Computed values

With rVV10, we obtain for monoclinic C26H12Br4FeO2S12 [C2/c] ((001) plane strained biaxially by -2%) a volume per atom of 15 Å^3/atom. Experimentally, unstrained C26H12Br4FeO2S12 (C2/c) has a volume of 15.47 Å³/atom (296 K, diffraction).